formula	space group	case	functional	remark	result	experiment
RbFeCl3	P6_3/mmc	+2% (0001) biaxial strain	DFT (PBEsol)	-	DOS within ~0.2 eV of EF 0.942 states/eV per atom; DOS spin polarization near EF -100 %; largest local magnetic moment (spin contribution) 3.464 μB; energy relative to the unstrained structure 1.686 meV atom⁻¹; average of the two in-plane principal stresses (tension taken as positive) 0.712 GPa	unstrained RbFeCl3 (P63/mmc): ordered moment 2 μB (for Fe, 1.6 K, neutron powder diffraction)
HfV	P-6m2	-	vdW-DF-cx	-	DOS within ~0.2 eV of EF 1.389 states/eV per atom; average band velocity magnitude at EF 2.435 10⁵ m/s; DOS spin polarization near EF 46.39 %; largest local magnetic moment (spin contribution) 1.011 μB	-
ScVH2	Pmmm	-	DFT (PBE)	-	DOS within ~0.2 eV of EF 0.552 states/eV per atom; average band velocity magnitude at EF 2.584 10⁵ m/s	-
ZrNbS3Te	P3m1	at the lattice parameters of ZrReS3Te	PBE+D3(BJ)	-	DOS within ~0.2 eV of EF 0.813 states/eV per atom	-
SnCdSe2	P4/mmm	-2.4% [001] uniaxial strain	DFT (PBE)	-	DOS within ~0.2 eV of EF 0.190 states/eV per atom; energy relative to the unstrained structure 5.135 meV atom⁻¹; stress along the uniaxial loading direction (positive for tension) -2.793 GPa	-
SrSnPb2	P4/mmm	at a pressure of 0.5 GPa	DFT (LDA)	doubtful	DOS within ~0.2 eV of EF 0.399 states/eV per atom; average band velocity magnitude at EF 4.655 10⁵ m/s	-
CaPd2Si2	I4/mmm	-	DFT (r2SCAN)	-	DOS within ~0.2 eV of EF 0.522 states/eV per atom	-
CoPt3Ni2	C2/m	+1.5% (001) biaxial strain	DFT (PBEsol)	-	DOS within ~0.2 eV of EF 1.269 states/eV per atom; DOS spin polarization near EF -64.98 %; largest local magnetic moment (spin contribution) 1.941 μB; energy relative to the unstrained structure 6.874 meV atom⁻¹; average of the two in-plane principal stresses (tension taken as positive) 5.476 GPa	-